- SnReS₄ [P6̄m2, No. 187], ε = +3% along [11̄00], all other strain components zero: PBE+D3(BJ) mean distance to the nearest neighbour 2.505 Å, shortest distance from Sn to its first shell of neighbours 2.577 Å, longest distance from Sn to its first shell of neighbours 2.593 Å
- NiIBr, free-standing 2D crystal, isotropic in-plane strain of +1%: PBEsol largest spin moment on one atom 1.261 μB, energy relative to the unstrained cell 1.419 meV/atom, mean in-plane stress, positive in tension 0.612 N/m
- Mg2GaAl3O8 [Cm], +2.4% uniaxial strain along [010], other dimensions held: PBEsol mean distance to the nearest neighbour 1.916 Å, shortest distance from O to its first shell of neighbours 1.776 Å, longest distance from O to its first shell of neighbours 2.061 Å
- ordered In₀.₅Al₀.₅P [P3m1, No. 156]: PBEsol lowest optical phonon at the zone centre (negative if imaginary) 71.78 cm⁻¹, mean electronic relative permittivity 9.374, long-wavelength refractive index (mean over directions) 3.062 [observed: In0.5Al0.5P (alloy, F-43m): refractive index = 2.9251 (film, at 1735.21 nm, spectroscopic ellipsometry at 1.735 µm)]
- Sr2HfTiO6 [I4/m]: PBE+U volume 13.2 Å³/atom
- LaTiPt2 [Fm-3m]: MACE-MPA-0 (machine-learned potential) (remark: not the ground state; without LO-TO splitting) highest zone-center phonon 127 cm-1
- Hf₃S₄Se₂, free-standing 2D crystal: PBEsol calculated band gap 0.91 eV
- Ge4Si [C2/m], -0.8% biaxial strain in the (100) plane: PBE energy relative to the unstrained cell 1.493 meV/atom, mean in-plane stress, positive in tension -1.253 GPa
- Mn₃FeF₁₀ [P2₁/c, No. 14]: r2SCAN calculated gap between filled and empty bands at the mesh's k-points, which can be wider than the band gap (0 if under 0.1 eV) 0.47 eV
- TaSnPt₂Te₈ [P2/m, No. 10]: PET-MAD-S 1.6 (machine-learned potential) formation energy -0.32 eV/atom
- ScPb2BiS6 [Fm-3m]: PBEsol density of states within about 0.2 eV of the Fermi level 0.608 states/eV per atom
- SnCdO₂ [P4mm, No. 99]: PET-OMAD-S+D3(BJ) (machine-learned potential) volume 15.4 Å³/atom
- MnPd₂Al [I4/mmm, No. 139]: PBEsol (remark: not the ground state) density of states within about 0.4 eV of the Fermi level 0.539 states/eV per atom, largest spin moment on one atom 3.737 μB [observed: MnPd2Al (cubic, Pm-3m): ordered moment = 4.4 μB (for Mn, 4.2 K)]
- orthorhombic RuB₂: r2SCAN lattice constant a 2.871 Å, lattice constant b 4.641 Å, lattice constant c 4.037 Å, density 7.576 g/cm³, mean distance to the nearest neighbour 1.934 Å, shortest distance from Ru to its first shell of neighbours 2.157 Å [observed: a = 2.865, b = 4.645, c = 4.045 Å (diffraction, on the paper's own axes), density = 7.567 g/cm³ (X-ray)]
- TiCrMoN3 [P3m1], at 6 GPa: LAK magnetic moment 0.38 μB/atom
- AgWO₃ [Pm3̄m, No. 221]: PBE volume 12.2 Å³/atom
- ordered Ga₀.₅Sc₀.₅N [P4̄m2, No. 115]: PBE density 4.476 g/cm³, mean distance to the nearest neighbour 2.029 Å, lattice constant a 3.348 Å, lattice constant c 4.722 Å, mean distance from the Sc site to its 4 nearest neighbours 2.090 Å
- MoSSe [P63mc], +0.8% biaxial strain in the (0001) plane: rev-vdW-DF2 energy relative to the unstrained cell 1.810 meV/atom, mean in-plane stress, positive in tension 1.844 GPa
- BaPbZr₂O₆ [Pmm2, No. 25], uniaxial strain ∥ [001]: -1.5%: vdW-DF energy relative to the unstrained cell 1.977 meV/atom, uniaxial stress, positive in tension -2.681 GPa
- Bi₂Te₂S, free-standing 2D crystal, +1.2% uniaxial strain along the shortest lattice vector: PW91 calculated band gap 0.90 eV
- PbBi₄Te₇ [P3̄m1, No. 164]: LDA (remark: doubtful: it includes the strain energy of another functional's geometry) formation energy -0.21 eV/atom [observed: formation enthalpy = -0.193 eV/atom]
- NbTi₅C₂N₂ [C2, No. 5], ε_biax = +2% in the (001) plane: r2SCAN density of states within about 0.2 eV of the Fermi level 0.598 states/eV per atom, energy relative to the unstrained cell 13.18 meV/atom, mean in-plane stress, positive in tension 8.904 GPa
- Cs₂RbMn₂F₉ [P6₃/mmc, No. 194]: PBE+U lattice constant a 6.303 Å, lattice constant c 15.59 Å
- ordered Ge₀.₁Si₀.₉ [R3m, No. 160], ε_biax = -1.5% in the (0001) plane: PBEsol (remark: doubtful: the gap is so narrow that the bands may be inverted) hole mass (harmonic mean over directions) 0.213 m_e